Calculated properties

trigonal sodium hexafluorostannate(IV) (P-31m), neutral Sn_Na defect, supercell size: 27 atoms, reference: pure elements / r2SCAN+D3(BJ) / ΔE_f: 5.36 eV
UPS (P4/nmm) / rVV10 / electronic DOS in a window of about ±0.4 eV centered on the Fermi energy: 1.374 states/eV per atom / DOS spin polarization near E_F: 79.96 % / maximum atom-resolved spin moment: 2.236 μ_B [observed: ordered moment = 1.6 μB (ZrSiS type, for U)]
tetragonal Co1 Ge2 Ir1 La1 (I-4m2), neutral Co_Ge defect, supercell size: 25 atoms, reference: pure elements / PET-OMat-S (machine-learned potential) / ΔE_f: 1.55 eV
tetragonal Au3 Nb2 (I4/mmm) / DFT (PBEsol) / electronic DOS in a window of about ±0.2 eV centered on the Fermi energy: 0.679 states/eV per atom
Ga3Al3N5As (P3m1), neutral Ga vacancy (site 2 of 3), 48-atom cell / DFT (PBEsol) / electronic DOS in a window of about ±0.4 eV centered on the Fermi energy: 0.075 states/eV per atom
Al2VO5 (Cmcm), (001) surface, 9.6 Å film / HSE06 hybrid DFT / magnetic moment: 0.12 Bohr magnetons per atom
monoclinic Al3 La1 O6 (C2/c), (001)-oriented surface, d_slab = 5.4 Å / HSE06 hybrid DFT / γ_surf: 1.18 J/m^2
cubic Ge1 Ir1 Mg1 Ru1 (F-43m), Sn_Mg defect, substituted fraction x = 1/8 / MACE-MPA-0 (machine-learned potential) / ΔE_sub: 0.79 eV
orthorhombic ordered Zr0.625Ti0.375N (Cmm2), Mo_Zr defect (site 1 of 4), substituted fraction x = 1/10 / HSE06 hybrid DFT / ΔE_sub: 2.94 eV
HfZrCS (R3m), neutral C vacancy, 28-atom cell, from the pure elements / r2SCAN meta-GGA / ΔE_f: 3.77 eV
tetragonal ordered Mg0.8Zn0.2Cu (P4/mmm), (110)-oriented surface, d_slab = 4.4 Å / vdW-DF2 / work function Φ: 3.16 eV
In2Ga2P3As (Pm), neutral Ga-on-As antisite (next to 3 Ga and 1 In), 32-atom cell, from the pure elements / r2SCAN meta-GGA (remark: doubtful) / ΔE_f: 2.07 eV
stibnite diantimony trisulfide (Pnma) / GW (G0W0 from r2SCAN) / calculated largest gap near E_F: 1.730 eV / calculated gap between the highest occupied and lowest unoccupied levels: 1.730 eV [observed: band gap = 1.62 eV]
cubic perovskite BaMoO3 (Pm-3m), Sc substituting for Ba, 25% Sc / HSEsol (remark: doubtful: the cell's symmetry or starting geometry may have kept it from a lower structure) / electronic DOS in a window of about ±0.4 eV centered on the Fermi energy: 0.433 states/eV per atom
Ge4 Ir2 Ni1, (001) film, ≈11-Å-thick layer with the outermost Ir substituted by Co, indices in the ordered crystal's lattice basis / DFT-LDA / electronic DOS in a window of about ±0.2 eV centered on the Fermi energy: 0.581 states/eV per atom
monoclinic nickel(II) diselenite (C2/c) / DFT (PBEsol) / calculated largest gap near E_F: 1.167 eV / calculated gap between the highest occupied and lowest unoccupied levels: 1.167 eV
lithium niobite (LiNbO2), Mg_Li defect, substituted fraction x = 1/8 / SevenNet-l3i5 (machine-learned potential) / ΔE_sub: -0.16 eV
cubic Ca1 O4 Y2 (Fd-3m) / HSE06 hybrid DFT / Hill shear modulus: 51.68 GPa / isotropic Young's modulus in the Voigt–Reuss–Hill (VRH) scheme: 135.7 GPa / C11: 169.4 GPa / C12: 95.99 GPa / C44: 65.01 GPa / Voigt-Reuss-Hill Poisson ratio ν_VRH: 0.312
tetragonal Mo13 Nb2 Ta1 (P4/mmm) / r2SCAN meta-GGA (remark: doubtful) / electronic DOS in a window of about ±0.4 eV centered on the Fermi energy: 0.449 states/eV per atom
tetragonal Ag1 Au3 Cu2 (P4/mmm), (110)-oriented surface, d_slab = 8.0 Å / r2SCAN+SOC (remark: doubtful) / electronic DOS in a window of about ±0.2 eV centered on the Fermi energy: 0.351 states/eV per atom
monoclinic Lu1 S4 Te2 Y3 (C2) / PET-OMat-S (machine-learned potential) / v_t (polycrystal): 2.231 km/s / elastic-constant Debye temperature T_D: 238.6 K
CePd2Al2In6 (C2/m) / PET-OMat-S (machine-learned potential) / bulk elastic modulus: 63 GPa
cubic ordered Hf0.5Ti0.5Ni2 (F-43m), Pt_Ni defect, substituted fraction x = 1/16 / DFT (PBEsol) / electronic DOS in a window of about ±0.4 eV centered on the Fermi energy: 1.065 states/eV per atom
hieratite (KSF) / SevenNet-l3i5 (machine-learned potential) / mean atomic volume: 15.6 Å³ per atom [observed: volume = 14.99 Å³/atom (diffraction)]
normal spinel Mg2SnO4 (Fd-3m) / HSE06 hybrid DFT / calculated energy band gap: 3.84 eV
cubic O6 Os1 Sr2 Ti1 (Fm-3m), neutral V_Os defect, supercell of 40 atoms / DFT (PBEsol) / electronic DOS in a window of about ±0.4 eV centered on the Fermi energy: 0.452 states/eV per atom
rhombohedral Au2 Ba6 Pt1 Zn1 (R3), neutral V_Au defect (next to 1 Zn), supercell of 30 atoms / HSE03 / electronic DOS in a window of about ±0.4 eV centered on the Fermi energy: 0.740 states/eV per atom
orthorhombic ordered BaSe0.25Te0.75 (Pmmm), S_Te defect (site 2 of 2), substituted fraction x = 1/12 / GW (G0W0 from r2SCAN) / calculated largest gap near E_F: 2.674 eV / calculated gap between the highest occupied and lowest unoccupied levels: 2.674 eV
O5 Sr2 Zn3, (010) film, ≈8-Å-thick layer with the outermost Zn substituted by Cd, indices in the ordered crystal's lattice basis / r2SCAN meta-GGA / calculated energy band gap: 1.57 eV
PdAu5In2 (Pbam), Zn substituting for In, 25% Zn / r2SCAN+SOC / electronic DOS in a window of about ±0.4 eV centered on the Fermi energy: 0.337 states/eV per atom
monoclinic ordered TiSi0.75Ge0.25 (P2/m), As_Si defect (site 1 of 3), with 16.7% arsenic / SCAN / electronic DOS in a window of about ±0.4 eV centered on the Fermi energy: 0.547 states/eV per atom
hexagonal Ni1 P2 Zr2 (P63/mmc) / DFT (PBEsol) / mean atomic volume: 15.7 Å³ per atom